Within RPBE, V in Im-3m (at 3 GPa) is found to have a DOS within ~0.2 eV of E_F of 1.806 states/eV per atom and an average electron speed at the Fermi level of 3.845 10⁵ m/s.
Within PET-OMat-S (machine-learned potential), alpha-disodium molybdate (uniaxially strained by +1% along [001]) is found to have a volume of 14.0 A^3/atom. Experiment gives unstrained Na2MoO4 (Fd-3m) a volume of 13.50 Å³/atom (298 K, diffraction).
PtNi3SiGe3 in Pm (+1.5% [100]/[010] shear strain) was studied in DFT (PBE), where its DOS within ~0.2 eV of E_F equals 0.353 states/eV per atom, its E_strain equals 0.929 meV per atom and its shearing stress equals 1.403 GPa.
Mn2Ni5 in Immm was studied in optB88-vdW, where its magnetic moment per atom equals 1.42 μB/atom.
lanthanum aluminum oxide (LaAlO3) in P3m1 was studied in r2SCAN meta-GGA, where its calculated minimum direct band gap equals 3.307 eV. Experimentally, LaAlO3 (R-3c) has a band gap of 5.6 eV (single crystal, optical measurement).
Bi2ScFeO6 in Cm was studied in MACE-MPA-0 (machine-learned potential), where its frequency of the lowest Γ-point optical mode (negative values denote imaginary frequencies) equals 19.15 cm-1.
rutile hafnium dioxide in P42/mnm (uniaxially strained by -3% along [100]) was studied in TASK, where its calculated E_gap equals 5.55 eV. Experimentally, unstrained HfO2 (monoclinic, P21/c) has a band gap of 5.7 eV.
SiGe in Imm2 (-1.5% equibiaxial strain in (001)) was studied in r2SCAN meta-GGA, where its E_strain equals 5.344 meV per atom and its ⟨σ_∥⟩ (tension positive) equals -2.550 GPa.